First-principles data

| Crystal | Space group | Case | Method | Remark | Result | observed |
|---|---|---|---|---|---|---|
| cubic LaAlO3 | Pm-3m, cubic | +1.5% [110] uniaxial strain | WC | - | electron band mass 0.56 m₀ | - |
| TaNb4N5 | Amm2 | +1.5% biaxial strain in the (001) plane | r2SCAN | - | a 2.922 Å; cell parameter along the b axis 2.995 Å; c-axis length 25.34 Å; ρ 9.322 g/cm³; mean NN distance 2.235 Å; shortest N nearest-neighbour distance 2.214 Å | - |
| monoclinic Co5Pd3 | Pm, monoclinic | biaxially strained by -0.5% in the (100) plane | PBEsol | - | net spin moment 1.20 μB per atom | - |
| hexagonal Sr2TlAsI2 | P-6m2, hexagonal | - | PET-MAD-S 1.6 (machine-learned potential) | - | volume per atom 37.9 Å³/atom | - |
| Cd3SSeTe | Imm2 | - | PBE | - | volume per atom 30.6 Å³/atom | - |
| rutile MnF2 | P42/mnm, tetragonal | - | HSE03 | not the ground state | net spin moment 1.67 μB per atom | - |
| hexagonal MoSeTe | P63mc, hexagonal | biaxially strained by +1% in the (0001) plane | PET-OMat-S+D3(BJ) (machine-learned potential) | - | volume per atom 22.2 Å³/atom | - |
| orthorhombic Ge4Si | Imma, orthorhombic | biaxially strained by -2.25% in the (010) plane | PBE0 | doubtful: it includes the strain energy of another functional's geometry | strain energy per atom 9.046 meV atom⁻¹ | - |
| GaScO3 | I4/mcm | - | PBE | - | volume per atom 12.3 Å³/atom | - |
| rhombohedral Be3HgS2Te2 | R3m, rhombohedral | - | PBEsol+D3(BJ) | - | directionally averaged hole effective mass (harmonic mean) 0.318 m₀ | - |
| trigonal WNbS2Se2 | P3m1, trigonal | biaxially strained by +1.5% in the (0001) plane | GFN1-xTB (tight binding) | - | volume per atom 18.0 Å³/atom | - |
| SrFe3Sn6 | Cmcm | - | PBE | - | net spin moment 0.34 μB per atom | - |
| alpha-Ge3N4 | - | - | PBE | - | volume per atom 12.8 Å³/atom | - |
| rhombohedral InGa3O6 | R3, rhombohedral | - | HSE06@PBE | - | calculated band gap 3.80 eV | In0.5Ga1.5O3 (alloy, monoclinic beta-Ga2O3 type (dominant), C2/m): band gap = 4.55 eV (film) |
| hexagonal TiSiC2 | P63mc, hexagonal | with the lattice vectors of HfSiC2 | revPBE | - | calculated band gap 1.27 eV | - |
| tetragonal TiOF2 | P4/mmm, tetragonal | pressurized to 6 GPa | HSE06 | - | calculated minimum vertical band gap 3.906 eV | - |
| CaF2-type CoSi2 | - | - | PBE | without LO-TO splitting | highest optical phonon frequency at Γ 330 cm-1 | - |
| orthorhombic KLaZr2O6 | Pmm2, orthorhombic | - | PBEsol | - | volume per atom 14.0 Å³/atom | - |
| cubic Ag2O | Pn-3m | - | PET-OMat-S (machine-learned potential) | without LO-TO splitting | highest optical phonon frequency at Γ 515 cm-1 | highest zone-centre phonon = 540 cm⁻¹ (powder, 300 K, far-infrared absorption) |
| Janus SnSSe | - | biaxially strained by +1% in the (0001) plane | PBE+D3(BJ) | - | calculated band gap 0.67 eV | SnSSe (alloy, P-3m1): band gap = 1.59 eV (nanostructure, diffuse reflectance) |
| monoclinic TaNbW2C4 | P2/m, monoclinic | +1% (100) biaxial strain, out-of-plane dimension fixed | r2SCAN | - | mean NN distance 2.213 Å; shortest W nearest-neighbour distance 2.203 Å; distance from tungsten to the furthest atom in its first coordination sphere 2.216 Å | - |
| tetragonal TaSbO5 | I4mm, tetragonal | pressurized to 6 GPa | PBEsol | - | volume per atom 17.7 Å³/atom | - |
| tetragonal Ag3Ga4 | I4/mmm, tetragonal | - | r2SCAN | - | volume per atom 17.4 Å³/atom | - |
| orthorhombic GaB3N2P2 | Pmm2, orthorhombic | - | rVV10 | - | distance from phosphorus to the furthest atom in its first coordination sphere 2.039 Å | - |
| rhombohedral Li16Nb2N8O | R-3, rhombohedral | biaxially strained by -1.6% in the (0001) plane | PET-OMat-S (machine-learned potential) | - | strain energy per atom 2.502 meV atom⁻¹; average in-plane normal stress (+ tensile, − compressive) -2.573 GPa | - |
| tetragonal SnV4Ge5 | I-4, tetragonal | - | PET-OMAD-S (machine-learned potential) | - | ΔE_f 0.14 eV/atom | - |
| cubic Cs2SnBr6 | Fm-3m, cubic | - | HSEsol | - | calculated band gap 2.44 eV | - |
| cubic Laves phase MgCu2 | - | - | vdW-DF | - | density of states within about 0.2 eV of the Fermi energy 0.399 states/eV per atom | - |
| tetragonal VFe2Sn | I4/mmm, tetragonal | biaxially strained by +0.5% in the (100) plane | SevenNet-l3i5 (machine-learned potential) | - | volume per atom 13.4 Å³/atom | unstrained VFe2Sn (Fm-3m): volume = 13.23 Å³/atom (diffraction) |
| orthorhombic Ru2CoCu | Pmmm, orthorhombic | biaxially strained by -3% in the (001) plane | PBEsol | doubtful | a 2.488 Å; cell parameter along the b axis 3.563 Å; c-axis length 5.335 Å; ρ 11.40 g/cm³; mean NN distance 2.488 Å; shortest Co nearest-neighbour distance 2.488 Å | - |
| rhombohedral Sb2SSeTe | R3m, rhombohedral | - | PBE+D3(BJ) | without LO-TO splitting | highest optical phonon frequency at Γ 230 cm-1 | - |
| LiBiBr4 | - | nanosheet, biaxial strain ε_∥ = -0.5% | PBEsol | - | electron band mass 0.37 m₀ | - |